Mn<sub>3</sub>LiCsO<sub>6</sub> [C2, monoclinic]; PBEsol+U; total magnetic moment per atom: 0.3 μ_B/atom
Fe7Co6Ni [P2/m], +1% biaxial strain in the (001) plane, other dimensions held; PBE; total magnetic moment per atom: 2.2 μ_B/atom
cubic perovskite RuBaO<sub>3</sub>, under +0.75% shear between [110] and [001]; PBE; total magnetic moment per atom: 0.4 μ_B/atom [measured: unstrained RuBaO3 (3C cubic perovskite, Pm-3m): saturation moment per atom 0.16 μB]
LiBa3Ru2O9 [P63/mmc]; HSE06 (remark: not the ground state); total magnetic moment per atom: 0.3 μ_B/atom
Cu2Co5Ni [P4/mmm]; PBEsol; total magnetic moment per atom: 1.1 μ_B/atom
ReTe<sub>2</sub> [Pa-3, cubic], (110) biaxial strain, ε<sub>∥</sub> = +1.6%, ε<sub>⊥</sub> = 0; PBE; total magnetic moment per atom: 0.3 μ_B/atom
RuTiBa<sub>2</sub>O<sub>6</sub> [P4/mmm, tetragonal], under biaxial strain of -1% in the (001) plane; TPSS (remark: doubtful); total magnetic moment per atom: 0.1 μ_B/atom
Co<sub>4</sub>NbTi [Pmma, orthorhombic], under biaxial strain of +2.4% in the (010) plane; r2SCAN+rVV10 (remark: doubtful); total magnetic moment per atom: 0.9 μ_B/atom
Cr<sub>2</sub>InSbO<sub>6</sub> [R3, rhombohedral]; PBE+U; total magnetic moment per atom: 0.6 μ_B/atom
ordered MnHg<sub>0.5</sub>Cd<sub>0.5</sub> [Fm-3m, cubic]; AM05; total magnetic moment per atom: 0.0 μ_B/atom
FePd [Pm-3m, cubic], under 7.5 GPa pressure; SCAN; total magnetic moment per atom: 1.7 μ_B/atom [measured: FePd (alloy, Fm-3m) at ambient pressure: saturation moment per atom 1.685 μB (magnetic induction)]
MnCrB<sub>4</sub> [Pmmm, orthorhombic], fixed NbMnB<sub>4</sub> cell; r2SCAN; total magnetic moment per atom: 0.4 μ_B/atom
AlCoFe<sub>2</sub> [P4/mmm, tetragonal]; revPBE; total magnetic moment per atom: 1.5 μ_B/atom
ordered Sr<sub>0.5</sub>Ca<sub>0.5</sub>RuO<sub>3</sub> [Amm2, orthorhombic]; AM05; total magnetic moment per atom: 0.0 μ_B/atom
Co<sub>2</sub>Fe<sub>2</sub>Bi<sub>2</sub>O<sub>9</sub> [P2<sub>1</sub>/c, monoclinic]; PBE+U; total magnetic moment per atom: 0.0 μ_B/atom
ordered W<sub>0.5</sub>Mo<sub>0.5</sub>Co<sub>3</sub> [P-6m2, hexagonal]; PBEsol; total magnetic moment per atom: 0.2 μ_B/atom
RuHfSr<sub>2</sub>O<sub>6</sub> [I4/m, tetragonal]; PBEsol; total magnetic moment per atom: 0.2 μ_B/atom
LiCuMnO3 [C2/m]; PBE+U; total magnetic moment per atom: 0.0 μ_B/atom
VCdBaO<sub>4</sub> [I4mm, tetragonal]; LDA; total magnetic moment per atom: 0.1 μ_B/atom
CoCr<sub>4</sub>Hf<sub>9</sub> [P6<sub>3</sub>/mmc, hexagonal]; PBE; total magnetic moment per atom: 0.0 μ_B/atom
Mg3Cd3Mn2O8 [Pmm2]; r2SCAN (remark: not the ground state); total magnetic moment per atom: 0.6 μ_B/atom
MnS<sub>2</sub> [Fd-3m, cubic], moments aligned ferromagnetically; HSE06; total magnetic moment per atom: 1.0 μ_B/atom
Mn<sub>2</sub>CuAuSb<sub>2</sub> [Cm, monoclinic], +1% uniaxial deformation along [001], cell otherwise fixed; PBE; total magnetic moment per atom: 0.0 μ_B/atom
ZrCrN2 [P-3m1]; PBE (remark: not the ground state); total magnetic moment per atom: 0.6 μ_B/atom
Eu<sub>2</sub>BN<sub>2</sub>I [P2<sub>1</sub>/m, monoclinic]; PBE+U; total magnetic moment per atom: 2.3 μ_B/atom
RbNa$_{2}$CoO$_{3}$ [Pmmn, no. 59]; r2SCAN; total magnetic moment per atom: 0.0 μ_B/atom
CoPd [R-3m, rhombohedral]; PBEsol; total magnetic moment per atom: 1.1 μ_B/atom [measured: CoPd (alloy, Fm-3m): saturation moment per atom 1.165 μB (magnetic induction)]
VHf<sub>3</sub>S<sub>8</sub> [P-3m1, trigonal], under biaxial strain of -2% in the (0001) plane; HSE03; total magnetic moment per atom: 0.1 μ_B/atom
NbVAs<sub>2</sub>Cl<sub>2</sub> [P2/m, monoclinic], under biaxial strain of +1% in the (010) plane; PBEsol; total magnetic moment per atom: 0.0 μ_B/atom
Co<sub>3</sub>Mn<sub>4</sub>NaO<sub>12</sub> [Im-3, cubic]; r2SCAN; total magnetic moment per atom: 1.0 μ_B/atom
ordered PbMnP<sub>0.5</sub>As<sub>0.5</sub> [P4mm, tetragonal], fixed Na<sub>2</sub>Mn<sub>2</sub>PAs cell; PBE; total magnetic moment per atom: 0.0 μ_B/atom
Ni<sub>4</sub>CuLi<sub>3</sub>O<sub>8</sub> [C2/m, monoclinic]; PBE+U; total magnetic moment per atom: 0.5 μ_B/atom